[r2SCAN+rVV10] fergusonite lutetium niobate: mean atomic volume = 11.7 Å³ per atom
[r2SCAN+rVV10] FeZrCl6 in P-31c: total magnetic moment per atom = 0.00 μB per atom
[DFT (PBE)] K8Li8Cd3S11 in I-4m2, compare: mixture: DFT-PBE atomic volume = 22.73 Å³ per atom, ΔEf (PBE) = -1.114 eV/atom
[r2SCAN meta-GGA] Rh2NiSn in Fm-3m, NSP calculation: mean atomic volume = 14.4 Å³ per atom; vs experimental value: Rh2NiSn (Fm-3m): volume = 14.44 Å³/atom (diffraction)
[r2SCAN+rVV10] CuBrCl5 in P-1: calculated density = 2.68 g/cm^3, ΔE vs. competing phases = 75 meV per atom, atomization energy per atom = 2.10 eV/atom
[r2SCAN+U] Co3O2(BO3) in P2/m: formation enthalpy = -1.66 eV/atom
[HSE06 hybrid DFT] zinc arsenide (Zn3As2) in P4_2/nmc: total magnetic moment per atom = 0.00 μB per atom
[r2SCAN meta-GGA] rhenium tetrachloride (ReCl4) in Pm-3m: maximum atomic magnetic moment μ_max = 1.29 Bohr magnetons, volume magnetization μ0M = 0.00 T, absolute DOS spin polarization at EF = 0.0 %, lowest energy among non-FM spin configurations, referenced to FM = -133.8 meV per magnetic atom
[r2SCAN+U+rVV10] BaCrO2 in P4/mmm: total magnetic moment per atom = 0.00 μB per atom
[a study of an altermagnet's splitting in HSE06 (with r2SCAN+U's k-mesh correction)] NaVO2 in Pnma (remark: from a coarse k-mesh): average altermagnetic spin splitting (HSE06) = 0.002 eV
[HSEsol] double perovskite Cs2AgGaBr6: formation enthalpy = -1.26 eV/atom
[r2SCAN meta-GGA] U2TiO6 in C2/c: average discharge voltage to a 0.05 V cutoff vs. Li metal = 0.33 V, capacity for lithium uptake on discharge to 0.05 V = 519 mAh/g, relative volume change upon reaction with lithium down to 0.05 V = 74 %
[r2SCAN meta-GGA] LiScS2 in Pm: formation enthalpy = -1.99 eV/atom
[DFT (PBE)] Rb3Bi2Br9 in P-3m1: calculated density = 4.06 g/cm^3, atomization energy per atom = 2.63 eV/atom; vs experimental value: Rb3Bi2Br9 (phase not stated): density = 4.51 g/cm³ (single crystal)
[r2SCAN meta-GGA] MgTi2O2 in R-3m: total magnetic moment per atom = 0.00 μB per atom
[HSE06 hybrid DFT] K2Au2P2Se6 in C2/m: calculated direct gap Eg^dir = 1.87 eV; vs experimental value: band gap = 1.93 eV (powder, 295 K, diffuse reflectance absorption edge)
[HSE06 hybrid DFT] CaAlZrF9 in P1: mean atomic volume = 16.0 Å³ per atom
[r2SCAN meta-GGA] OsReO4 in C2/m: total magnetic moment per atom = 0.00 μB per atom
[DFT (PBE)] Mn3S16 in P-1: total magnetic moment per atom = 0.00 μB per atom
[r2SCAN meta-GGA] Na5Ti3O8 in F222: calculated density = 3.74 g/cm^3, ΔE vs. competing phases = 34 meV per atom, atomization energy per atom = 5.27 eV/atom
[r2SCAN+rVV10] K4PdP2Br2 in Cmcm: formation enthalpy = -1.17 eV/atom
[r2SCAN meta-GGA] Li3EuCu5 in R32: mean atomic volume = 15.5 Å³ per atom
[r2SCAN+rVV10] Pd5Br2Cl8 in C2/m: calculated density = 4.78 g/cm^3, ΔE vs. competing phases = 7 meV per atom, atomization energy per atom = 3.02 eV/atom
[r2SCAN fit to orders, Monte Carlo] RbFeZnP2 in Cccm, transition: Néel: Néel temperature TN from a fit to the energies of magnetic orderings = 606 K